| formula | space group | system | experiment | method | remark | result |
|---|---|---|---|---|---|---|
| rock-salt NaBr | Fm-3m | at 1.5 GPa | NaBr (Fm-3m) at ambient pressure: optical gap = 6.7 eV (lowest absorption peak) | PBE0@PBE | - | calculated energy band gap 6.31 eV |
| CaF2-type PtAl2 | - | - | - | DFT (PBE) | - | electronic DOS in a window of about ±0.2 eV centered on the Fermi energy 0.392 states/eV per atom; Fermi velocity averaged over the Fermi surface 9.928 10⁵ m/s |
| Mg2AgGe | No. 216 | - | - | r2SCAN meta-GGA | - | calculated energy band gap 0.00 eV |
| Ge2S3Se | - | 2D form, in the Sn2S3Se lattice | - | HSEsol | - | calculated energy band gap 1.17 eV |
| GaAs | P63mc | on the lattice of InAs | - | DFT (PBE) | - | lowest Γ-point phonon frequency excluding acoustic modes (imaginary reported as negative) 61.15 cm^-1 |
| TaMoCo6 | No. 187 | under 2.5 GPa | - | DFT (PBE) | - | electronic DOS in a window of about ±0.2 eV centered on the Fermi energy 0.938 states/eV per atom |
| InGa2Al3As6 | No. 6 | - | - | DFT (PBEsol) | - | average volume per atom 23.6 Å³ per atom |
| ScInO3 | R3c | - | - | DFT-LDA | - | C33 240.8 GPa; C44 75.29 GPa; polycrystalline Poisson's ratio ν (Hill average) 0.327; longitudinal sound speed in the polycrystalline material 7.038 km/s; transverse wave speed cT in a polycrystalline solid 3.570 km/s; ΘD (elastic) 522.0 K |
| Ti3CN2 | No. 164 | - | - | MACE-MPA-0 (machine-learned potential) | without LO-TO splitting | ω_max(Γ) 623 cm^-1 |
| In2BiBr | No. 44 | +0.75% isotropic strain within the (001) plane | - | DFT (PBE) | - | electronic DOS in a window of about ±0.2 eV centered on the Fermi energy 0.311 states/eV per atom; Fermi velocity averaged over the Fermi surface 6.755 10⁵ m/s |
| SnZnO2 | No. 99 | under 0.5 GPa | - | PBE+D3(BJ) | - | a-axis lattice constant 3.866 Å; cell length c 4.366 Å; volumetric mass density 5.498 g/cm^3; mean nearest-neighbor separation 2.068 Å; shortest Sn–neighbor distance in the first coordination shell 2.224 Å; maximum distance from Sn to its first-shell neighbors 2.224 Å |
| SrCaCu2O4 | No. 139 | (001) biaxial strain, ε∥ = +1%, ε⊥ = 0 | - | CHGNet 0.3.0 (machine-learned potential) | - | ΔE vs. the undeformed cell 2.852 meV per atom; average in-plane normal stress (+ tensile, − compressive) 3.521 GPa |
| TaNbSe5 | P2/m | - | - | DFT-LDA | - | average volume per atom 27.4 Å³ per atom |
| W4SSe7 | No. 8 | uniaxially strained by +3% along [100] | - | PBE+D3(BJ) | - | ΔE vs. the undeformed cell 2.718 meV per atom; σ_uniaxial (tensile > 0) 1.414 GPa |
| NiZnSe2 | R-3m | - | - | DFT (PBEsol) | without LO-TO splitting | ω_max(Γ) 217 cm^-1 |
| ZrGa3 | No. 139 | - | volume = 17.21 Å³/atom (diffraction) | DFT (PBE) | - | average volume per atom 17.6 Å³ per atom |
| Cd5S2SeTe2 | No. 160 | -2.25% strain along [0001], no Poisson relaxation | - | PET-MAD-S 1.6 (machine-learned potential) | - | lowest Γ-point phonon frequency excluding acoustic modes (imaginary reported as negative) 17.47 cm^-1 |
| InZnVO4 | No. 17 | - | - | PBE+U | - | net spin moment 0.14 μ_B/atom |
| TiGeO4 | No. 31 | - | - | DFT (PBEsol) | - | formation energy per atom -2.47 eV atom⁻¹ |
| Sc2InGaO6 | No. 187 | - | - | MACE-MPA-0+D3(BJ) (machine-learned potential) | - | lowest Γ-point phonon frequency excluding acoustic modes (imaginary reported as negative) -133.9 cm^-1 |
| CaCl2-type CaBr2 | Pnnm | - | - | GW (G0W0 from PBE) | - | calculated energy band gap 6.84 eV |
| ReMoTe4 | No. 6 | - | - | DFT-LDA | - | electronic DOS in a window of about ±0.4 eV centered on the Fermi energy 0.486 states/eV per atom |
| cubic SrZrO3 | No. 221 | - | SrZrO3 (Pnma): volume = 13.79 Å³/atom (diffraction) | PET-MAD-S 1.6 (machine-learned potential) | - | average volume per atom 14.2 Å³ per atom |
| TaVC2 | No. 174 | - | - | MACE-MPA-0 (machine-learned potential) | without LO-TO splitting | ω_max(Γ) 718 cm^-1 |